Computed values

PBEsol predicts that F at the O position in body-centered tetragonal zinc oxide (biaxial ε∥ = +3% on (001), doping level 1/16) has a unit cell dimension a of 5.693 angstrom, a lattice parameter c of 3.171 angstrom, a mean dopant-site bond length (CN = 4) of 2.202 angstrom and a per-atom volume change ΔV/V0 of 1.135 %.

LDA predicts that a 2D slab of SnSSe (P-3m1) (4L) has an EA of 5.23 eV.

PBEsol predicts that a neutral Si vacancy (next to 5 Si, 3 Ta and 2 W) in TaWSi4 (Cmmm) (36-atom cell, from the pure elements) has a formation energy of 3.33 eV.

MACE-MPA-0 (machine-learned potential) gives the (010) surface of SnGeO4 (Cmmm) (10.0 Å film) a γ_surf of 1.09 J/m2.

PBEsol gives the (111) surface of diamond-cubic Ge (Fd-3m) (9.8 Å film, hydrogen-capped) an EA of 4.02 eV.

PBE gives HfTi3Si8 (C222) a crystallographic density Dx of 5.140 g/cm^3, an average distance from each atom to its closest neighbor of 2.557 angstrom, a unit cell dimension a of 8.372 angstrom, a lattice parameter b of 8.663 angstrom, a lattice parameter c of 4.871 angstrom and an average bond length from Ti to its 10 closest atoms of 2.706 angstrom.

PBE predicts that the (11-20) facet of TiCuAl (P3m1) (5.6 Å thick film) has a γ_surf of 1.37 J/m2.

PBEsol predicts that Ru2GeSi (P21) has a lowest zone-center optical phonon frequency (negative if imaginary) of 134.8 cm^-1.

PBEsol predicts that neutral interstitial Li in cubic perovskite lithium barium fluoride (relative to the pure elements, supercell of 40 atoms) has a formation energy of 3.56 eV.

PBE gives Nb2W3 (Fmmm) a unit cell dimension a of 3.222 angstrom, a lattice parameter b of 4.548 angstrom, a lattice parameter c of 22.91 angstrom, a crystallographic density Dx of 14.59 g/cm^3, an average distance from each atom to its closest neighbor of 2.763 angstrom and a smallest interatomic separation of 2.727 angstrom.

r2SCAN predicts that the (111) facet of L12 MgAg3 (7.1 Å thick film) has an E_vac − EF of 4.26 eV.

PBEsol predicts that In4Te3 (R-3m) has a unit cell dimension a of 4.305 angstrom and a lattice parameter c of 38.55 angstrom.

LDA predicts that C at the B position (site 1 of 4) in Fe3NiB4 (Pm) (doped with 25% carbon) has a mean density of states in a window of roughly ±0.4 eV centred on EF of 0.706 states/eV per atom, a spin polarization around the Fermi energy of -31.35 %, a total magnetic moment per cell of 1.73 μB and a largest single-site spin moment (m_max) of 0.674 μB.

LDA predicts that In substituting for Sn (site 2 of 4) in La3Sn7 (Cmmm) (14.3% In) has a mean density of states in a window of roughly ±0.4 eV centred on EF of 0.570 states/eV per atom.

MACE-MPA-0 (machine-learned potential) predicts that As substituting for Se (site 1 of 3) in Cd2SSe (P3m1) (1 in 9) has a ΔE_sub of 1.38 eV.

PBE predicts that hexagonal tungsten(VI) oxide (P6/mmm) has an atomic volume of 15.1 Å^3/atom. When it is measured, the volume is 14.99 Å³/atom (diffraction).

LDA gives Cu substituting for Mg in MgO (P42/mnm) (1 in 16) a unit cell dimension a of 5.452 angstrom, a lattice parameter c of 3.232 angstrom, a mean dopant-site bond length (CN = 4) of 1.962 angstrom and a per-atom volume change ΔV/V0 of -0.104 %.

r2SCAN+rVV10 gives Hf2Ti2NbC5 (Imm2) (remark: doubtful: it includes the strain energy of another functional's geometry) a heat of formation of -1.00 eV per atom.

SCAN predicts that TaNbN (P1) has a mean density of states in a window of roughly ±0.4 eV centred on EF of 0.367 states/eV per atom.

PBEsol predicts that the (010) facet of Li2Ga (Cmcm) (18.7 Å thick film) has an average distance from each atom to its closest neighbor of 2.657 angstrom, a vertical distance between the film's topmost and bottommost nuclei of 18.07 angstrom and a smallest interatomic separation of 2.586 angstrom.

r2SCAN gives Si5GeN8 (I-4) a unit cell dimension a of 6.489 angstrom and a lattice parameter c of 6.532 angstrom.

PBE predicts that the (0001) facet of 4H hexagonal silver (7.1 Å thick film) has a mean density of states in a window of roughly ±0.2 eV centred on EF of 0.296 states/eV per atom.

PBEsol gives a thin (10-10)-oriented layer of MnBi (manganese bismuth) (thickness ≈ 11 Å) a net magnetic moment μ of 1.80 μB per atom.

LDA predicts that wurtzite SiGe (remark: doubtful: it includes the strain energy of another functional's geometry) has a heat of formation of 0.04 eV per atom.

r2SCAN predicts that S at the P position (site 3 of 3) in In8N5P3 (P3m1) (doped with 11.1% sulfur) has a unit cell dimension a of 3.778 angstrom, a lattice parameter c of 24.58 angstrom, a mean dopant-site bond length (CN = 4) of 2.564 angstrom and a per-atom volume change ΔV/V0 of 0.049 %.

PBE predicts that MoSi2-type TaNi2 has a unit cell dimension a of 3.176 angstrom, a lattice parameter c of 7.891 angstrom, a crystallographic density Dx of 12.45 g/cm^3, an average distance from each atom to its closest neighbor of 2.600 angstrom and a smallest interatomic separation of 2.600 angstrom. Measurements on it find a = 3.16, c = 7.95 Å (diffraction).

r2SCAN gives the (100) facet of FeCoNi (C2/m) (11.9 Å thick film) (remark: doubtful: it includes the strain energy of another functional's geometry) a γ_surf of 2.03 J/m2.

PBE+U predicts that MgZnO2 (P3m1) has a calculated largest Eg near the Fermi energy of 2.417 eV and a calculated energy gap between occupied and unoccupied states of 2.417 eV. In experiments on Mg0.5Zn0.5O (alloy), the band gap is 4.5 eV (film, metastable solid solution).

PBEsol predicts that the neutral Zn vacancy in MgCdZnS3 (P3m1) (24-atom host supercell) (remark: doubtful: the moment doesn't fit the electron count, so bands are partly filled on this k-mesh) has a total magnetic moment per cell of 1.7 μB and a largest single-site spin moment (m_max) of 0.253 μB.

PBE gives In4P3N (P-43m) an atomic volume of 23.5 Å^3/atom.

LDA gives the (100) facet of body-centered tetragonal indium (11.5 Å thick film) a mean density of states in a window of roughly ±0.2 eV centred on EF of 0.574 states/eV per atom.

PBE predicts that Co2NiSi6 (P-3m1) has a unit cell dimension a of 3.802 angstrom, a lattice parameter c of 9.359 angstrom, a crystallographic density Dx of 4.891 g/cm^3, an average distance from each atom to its closest neighbor of 2.310 angstrom and a smallest interatomic separation of 2.292 angstrom.